DFT results

- TiBiFe2O6 (R3): GGA-PBEsol volume per atom 11 Å^3/atom
- InGa3Al2N6 (Cm): GGA-PBE volume per atom 12 Å^3/atom
- In3ScN4 (Pc): LDA volume per atom 15 Å^3/atom
- AuPSn2O6 (Pmm2): MACE-MPA-0 (machine-learned potential) volume per atom 14 Å^3/atom
- InGa2Al3N6 (Cm), -1.5% uniaxial strain along [100]: MACE-MPA-0 (machine-learned potential) volume per atom 12 Å^3/atom
- Sn2Ge3Si3 (Cm), +1.6% [001] uniaxial strain: MACE-MPA-0 (machine-learned potential) volume per atom 25 Å^3/atom
- CdHg3S4 (P3m1): GGA-PBEsol volume per atom 25 Å^3/atom
- PtCo2NiB4 (Pm): GGA-PBEsol volume per atom 8 Å^3/atom
- InGaAlN3 (Cc): GGA-PBE volume per atom 13 Å^3/atom
- TaWMo2As4 (P-6m2): WC volume per atom 20 Å^3/atom
- Cd5S4Se (Imm2): Stillinger-Weber (force field) volume per atom 25 Å^3/atom
- Ti2TaMoSi4 (Pmm2), (001)-plane biaxial strain: -1.5%: PET-OMAD-S (machine-learned potential) volume per atom 15 Å^3/atom
- hcp Y, P = 3 GPa: GGA-PBE volume per atom 31 Å^3/atom; vs lab value: Y (P63/mmc) at ambient pressure: volume 33.01 Å³/atom (diffraction)
- AgScSe2 (I4_1/amd), -2% [110] uniaxial strain: MACE-MPA-0 (machine-learned potential) volume per atom 23 Å^3/atom
- Zr2Ni (I4/mcm): GGA-PBEsol volume per atom 18 Å^3/atom; vs lab value: volume 18.47 Å³/atom (diffraction)
- cubic TaC: rSCAN volume per atom 11 Å^3/atom; vs lab value: volume 11.04 Å³/atom (diffraction)